First-principles data

Crystal & Symmetry & Case & expt. & Functional & Calculated lowest direct band-gap energy E$_{dir}$ [eV] \\
\hline
perfluoropentacene & C2/m & under an applied pressure of 2 GPa & C22F14 (P21/c): band gap = 2.5 eV (film, 10 nm) & r2SCAN+D3(BJ) & 2.339 \\
CeNF & R-3m & +5.4% shear strain between [1-100] and [0001] & - & GGA-PBEsol & 0.985 \\
Pb2Cd3Se3Te2 & R3m & on the lattice of Hg2Cd3Se3Te2 & - & HSE & 1.576 \\
tin carbide & P6$_{3}$mc & +1.6% strain applied along the [11-20] axis & - & TPSS & 0.601 \\